compound; space group; case; method; remark; result; experiment
Cd3Zn3S4Se2; C2, #5; -; PBEsol; -; "hole mass (harmonic mean over directions) 0.271 m_e; shear modulus (Hill average) 23.03 GPa; Young's modulus (Hill average) 61.81 GPa; Poisson's ratio (Hill average) 0.342; longitudinal speed of sound in a polycrystal 4.395 km/s"; -
Ba3CaMg4; P4/mmm, #123; In_Mg (9-fold site), site fraction 1/16; HSE06; -; density of states within about 0.4 eV of the Fermi level 0.768 states/eV per atom; -
ScZr2Rh4Zn; R-3m, #166; Hg_Zn, site fraction 1/4; r2SCAN; -; density of states within about 0.4 eV of the Fermi level 0.537 states/eV per atom; -
Ti4AuZn; P4/mmm, #123; -; HSE06; -; calculated band gap 0.00 eV; -
SrCuSF; P4/nmm; Se substituting for F, 1 in 8; SevenNet-l3i5 (machine-learned potential); -; substitution energy 6.26 eV; -
L12 NbRu3; Pm-3m, #221; Zr_Ru, site fraction 1/24; WC; -; density of states within about 0.4 eV of the Fermi level 1.100 states/eV per atom; -
tetra-auricupride (AuCu); -; -; r2SCAN; -; lattice constant c 3.574 Å; a = 2.8, c = 3.67 Å (diffraction)
Au7Ag2; P-31m; neutral Ag vacancy, 27-atom cell; PBEsol; doubtful; density of states within about 0.4 eV of the Fermi level 0.340 states/eV per atom; -
Sr2IrNiO6; I4/m; K substituting for Sr, 1 in 8; HISS; doubtful: the cell isn't fully relaxed; "calculated widest gap near the Fermi level 1.736 eV; calculated gap between filled and empty levels 0.000 eV; net spin moment of the cell 19 μB; largest spin moment on one atom 1.790 μB"; -
B2 RhAl; Pm-3m; Zn substituting for Rh, 1 in 32; r2SCAN+rVV10+SOC; -; density of states within about 0.4 eV of the Fermi level 0.313 states/eV per atom; -
hafnium lead carbide (Hf2PbC); P6_3/mmc, #194; -; HSE06; doubtful: it includes the strain energy of another functional's geometry; formation energy -0.74 eV/atom; -
Ta2NiSi2; C2/m, #12; (0 0 1)-oriented surface, slab thickness = 8.0 Å; r2SCAN; -; density of states within about 0.2 eV of the Fermi level 0.479 states/eV per atom; -
1T-NbS2; P-3m1; -; LDA; -; density of states within about 0.4 eV of the Fermi level 0.531 states/eV per atom; -
TiCr2Te6; C2/m, #12; -; r2SCAN+rVV10; -; calculated band gap 0.00 eV; -
In5AsSb4; I-4, #82; (1 0 0)-oriented surface, slab thickness = 10.2 Å; r2SCAN; doubtful: the cells may differ in a second way, such as a distortion that only some of them made, so their differences needn't come from the stated change; calculated band gap 1.01 eV; -
dittmarite-type KH2CoPO5; -; neutral V_K, pure-element reservoirs, 40-atom supercell; PBEsol; -; formation energy 2.91 eV; -